According to r2SCAN+D4, CdCl2 in R-3m has a computed bandgap of 4.15 eV. Measurements on it find a band gap of 6.4 eV (single crystal, near-normal-incidence reflectance).
At the DFT (LDA) level, Al_Hg in defect chalcopyrite HgGa₂S₄ (1 in 5) (remark: doubtful: it includes the strain energy of another functional's geometry) shows a ΔE_sub of -0.83 eV.
According to DFT-r2SCAN, Hf₂Ti₂AlN₃ in P6₃/mmc has an E_form of -1.64 eV/atom.
At the HSE06@PBE level, Ga_In in zinc-blende InP in F4̄3m (1 in 16) shows a computed width of the largest electronic gap close to EF of 1.117 eV and a computed energy separation between the highest filled and lowest empty states of 1.117 eV. Experimentally, undoped InP (zincblende, F-43m) has a band gap of 1.34 eV (300 K, direct).
At the DFT-PBEsol level, a neutral Ge-on-Si antisite (site 3 of 3) in Ti4Si3Ge in P2/m (32-atom cell) shows a near-Fermi-level density of states (DOS, window half-width ≈ 0.4 eV) of 0.579 states/eV per atom.
At the DFT-PBE level, a (110)-oriented MoNiSi surface in F4̄3m (4.0 Å film) shows a work function φ of 4.59 eV.
According to r2SCAN+SOC, Ga_Pt in PtNiAl₂ in I4/mmm (1 in 8) has a near-Fermi-level density of states (DOS, window half-width ≈ 0.4 eV) of 0.343 states/eV per atom.
According to SevenNet-0 (machine-learned potential), Cuᵢ× in Y₂O₂Se in P3̄m1 (30-atom cell, from the pure elements) has an E_form of 1.70 eV.
According to PET-OMat-S (machine-learned potential), Zr₂SnGeSi₂N₈ in Pm has an E_form of -0.73 eV/atom.
At the DFT-PBEsol level, a (110)-oriented cubic BN surface (5.1 Å film) shows a computed direct band gap of 3.244 eV. When BN (hexagonal (layered), P63/mmc) is measured, the smallest direct gap is 6.42 eV (film, 300 K, photocurrent excitation spectroscopy).
According to DFT-PBEsol, ScAlO₃ in R3c has an E_form of -3.34 eV/atom.
At the DFT (LDA) level, the (0001) surface of beta-Si3N4 in P63/m (7.3 Å film) shows a computed bandgap of 1.85 eV. In the lab, bulk Si3N4 (amorphous) shows a band gap of 5.0 eV (approximate value).
At the DFT-PBE level, a (110)-oriented CsCl-type FeAl surface (4.1 Å film) shows a net magnetic moment μ of 1.10 Bohr magnetons per atom.
According to DFT-PBE, V_Ge× (site 4 of 5) in Si₆CGe₅ in P3m1 (36-atom cell) has a near-Fermi-level density of states (DOS, window half-width ≈ 0.4 eV) of 0.228 states/eV per atom.
According to optB88-vdW, Cu substituting for Zn in ZnAg3 in P63/mmc (16.7% Cu) (remark: doubtful) has a near-Fermi-level density of states (DOS, window half-width ≈ 0.4 eV) of 0.266 states/eV per atom.
According to SevenNet-0 (machine-learned potential), FePt₂Hg in P4/mmm has a cell volume per atom of 16.2 A^3/atom.